DFT results

According to LDA, Fe2CoMn (R3m, no. 160) (same cell size and shape as Fe2CoPt) has a net magnetic moment μ of 2.28 μB/atom.
According to PBE+D3(BJ), CdSe (P3221) has an elastic modulus C33 of 69.30 GPa and an elastic modulus C44 of 15.84 GPa.
According to LDA, PrHg2 (P6/mmm, no. 191) (remark: not the ground state) has a net magnetic moment μ of 0.83 μB/atom.
According to PBE, YTe (P-6m2) (+1.5% biaxial strain in the (0001) plane) has a unit-cell edge length a of 4.164 Å, a c lattice constant of 4.001 Å, a ρ of 5.985 g/cm³, a mean nearest-neighbour (NN) spacing of 3.127 Å, a shortest Y nearest-neighbour distance of 3.127 Å and a d_max from Y to its first coordination shell of 3.127 Å.
At the PET-MAD-S 1.6 (machine-learned potential) level, Ru2N (R-3m, no. 166) shows a cell volume per atom of 10.9 Å³ per atom.
At the PBEsol level, HfMoN2 (P-6m2) (at 3 GPa) shows a lowest optical phonon frequency at Γ (imaginary shown as negative) of 159.2 cm-1.
At the PET-OMat-S (machine-learned potential) level, AlVN2H (P-6m2, no. 187) (-1% biaxial strain parallel to (0001)) shows a cell volume per atom of 8.8 Å³ per atom.
At the PET-MAD-S 1.6 (machine-learned potential) level, Sc2TaVO8 (I-4, no. 82) shows a cell volume per atom of 10.7 Å³ per atom.
According to PBE+D3(BJ), HfZrCl6 (P312, no. 149) (at 6 GPa) has a unit-cell edge length a of 5.828 Å, a c lattice constant of 5.581 Å, a ρ of 4.880 g/cm³, a mean nearest-neighbour (NN) spacing of 2.470 Å, a shortest Cl nearest-neighbour distance of 2.466 Å and a d_max from Cl to its first coordination shell of 2.500 Å.
According to PW91, CoAgInSb (Pmn2_1, no. 31) has a DOS within ~0.2 eV of E_F of 0.634 states/eV per atom.
At the rev-vdW-DF2 level, WReS4 (P-6m2) (on the lattice of WReSe4) shows a mean nearest-neighbour (NN) spacing of 2.424 Å and a mean distance d_avg of the 3 nearest atoms from the S site of 2.424 Å.
At the PBEsol level, WMoN (Imma, no. 74) (strained +4.5% in shear between [100] and [001]) shows a DOS within ~0.2 eV of E_F of 0.503 states/eV per atom, a strain energy per atom of 10.33 meV/atom and a tangential stress of 6.109 GPa.
According to PBE0@PBE, demicheleite-(Br) (BiSBr) (Pnma, no. 62) (+2.25% strain applied along the [010] axis) has a calculated lowest direct band-gap energy E_dir of 3.345 eV. Experimentally, BiSBr (Pnma) has a smallest direct gap of 2.25 eV (nanostructure, optical absorption).
According to MACE-MPA-0 (machine-learned potential), Cd3Mg3S5Se (P3m1, no. 156) has a ΔH_f of -1.00 eV per atom.
According to HSEsol, GaAl4PAs4 (R3m, no. 160) (-2% biaxial strain parallel to (0001)) has a calculated lowest direct band-gap energy E_dir of 2.210 eV.
At the r2SCAN level, NbAl (Cmmm, no. 65) shows a polycrystalline shear wave velocity of 3.536 km s⁻¹ and a Debye temperature from elastic constants of 458.6 K.
At the PET-OMat-S (machine-learned potential) level, Y2Ru2GeSi (Pmn21) shows a bulk modulus of 121 GPa.
At the PBE level, MgZn5O6 (P-4m2, no. 115) (+1.5% uniaxial deformation along [100], cell otherwise fixed) shows a mean nearest-neighbour (NN) spacing of 2.007 Å, a shortest Zn nearest-neighbour distance of 2.010 Å and a d_max from Zn to its first coordination shell of 2.018 Å.
At the PBE level, TlGaSeTe (Fmmm) (-1% uniaxial strain along [100]) shows a d_max from Tl to its first coordination shell of 3.585 Å and an average transverse strain of 0.245 %.
At the SCAN level, B11 TiCu shows a DOS within ~0.2 eV of E_F of 0.576 states/eV per atom and a mean Fermi speed of 3.729 10⁵ m/s.
According to PET-OMat-S+D3(BJ) (machine-learned potential), BaSrZr2O6 (P4/mmm, no. 123) (+3.6% biaxial strain parallel to (001)) has a cell volume per atom of 15.4 Å³ per atom.
According to PBE, MgCdSn2O6 (R3, no. 146) (ε_biax = +2% in the (0001) plane, all other strains zero) has a mean nearest-neighbour (NN) spacing of 2.122 Å, a shortest Sn nearest-neighbour distance of 2.097 Å and a d_max from Sn to its first coordination shell of 2.173 Å.
At the PBEsol level, Cd4ZnSeS4 (Cm, no. 8) (+2.4% uniaxial deformation along [010], cell otherwise fixed) shows a calculated band gap E_g of 0.93 eV.
According to RPBE, rock-salt BaSe (Fm-3m) has a calculated band gap E_g of 2.07 eV. In the lab, it shows a band gap of 3.58 eV.